Computed values

GeN2Zn (P3m1, #156), +2.25% biaxial strain in the (0001) plane by PBE+D3(BJ) => volume 12 Å³/atom; vs experiment: unstrained GeN2Zn (Pna21): volume = 11.40 Å³/atom (diffraction)
SrSnO3 (Imma) by GGA-PBE => volume 14 Å³/atom; vs experiment: SrSnO3 (Pnma): volume = 13.07 Å³/atom (diffraction)